Experimentally, Ta2SnO6 (C2/c) has a refractive index of 2.418 (at 589 nm, middle principal value). When thoreaulite (Ta2SnO6) is calculated with r2SCAN+rVV10 with independent particles and HSE06's gap, at long wavelengths, the static birefringence Δn (IPA) is 0.151 and the zero-frequency IPA refractive index n(0) is 2.32. We ran DFT (r2SCAN) on PdZr4Sb (I422, No. 97) and found that its computed band-gap energy is 0.00 eV. We ran DFT (r2SCAN) on ZrCu2Li2S4 (C2/m, No. 12) and found that its V/N is 17.1 Å3/atom. In the lab, BaBe2P2O8 (minjiangite, P6/mmm) shows a density of 3.507 g/cm³ (single crystal, X-ray density). We ran DFT (r2SCAN) on BaBe2P2O8 (P2_1/c, No. 14) and found that its mass density is 3.55 g/cc, its decomposition energy ΔEd (compound minus competing phases) is -59 meV/atom and its E_coh per atom is 5.94 eV/atom. When ordered Ta0.5Nb0.5SeCl (P3m1, No. 156) is calculated with r2SCAN+D4, the mass density is 6.61 g/cc and the decomposition energy ΔEd (compound minus competing phases) is 36 meV/atom. We ran r2SCAN+rVV10 on NiSrSb (P-6m2, No. 187) and found that its formation enthalpy is -0.72 eV/atom. Experimentally, AlScCO (R-3m) has a volume of 11.55 Å³/atom (293 K, diffraction). When AlScCO (R-3m, No. 166) is calculated with DFT (r2SCAN), the V/N is 11.6 Å3/atom. We ran DFT (PBEsol) on Be3PdY (I4mm, No. 107) and found that its V/N is 13.9 Å3/atom.